DFT results

Crystal	Space group	System	experimental value	Functional	Volume [A^3/atom]
Ba3Sn2O7	I4/mmm, No. 139	-	-	r2SCAN+rVV10	15.3
Sc3AsTe3	P21/m	-	-	r2SCAN+rVV10	26.6
orthorhombic LaScO3	Pnma	-	volume = 13.31 Å³/atom (diffraction)	r2SCAN+rVV10	13.2
Ca7PtSn16O32	P1, No. 1	-	-	r2SCAN meta-GGA	15.3
K2(NO2)(NO3)	P1	-	-	r2SCAN meta-GGA	16.6
Ti5Ge2Si2	Pnma	no spin	-	r2SCAN meta-GGA	15.5
NbNiAs	Pnma, No. 62	-	-	r2SCAN+rVV10	14.0
NiNb3S6	P6322	-	volume = 17.12 Å³/atom (diffraction)	r2SCAN meta-GGA	17.4
Th	Fm-3m	-	volume = 32.86 Å³/atom (diffraction)	r2SCAN meta-GGA	32.0
Ag2HgSnS4	I-42m, No. 121	-	-	HSE06+D3	23.8
HfSnS3	Pnma, No. 62	-	volume = 23.42 Å³/atom (diffraction)	HSE06+D3	22.4
HfTa2W3N3	Pmmn, No. 59	-	-	r2SCAN meta-GGA	12.7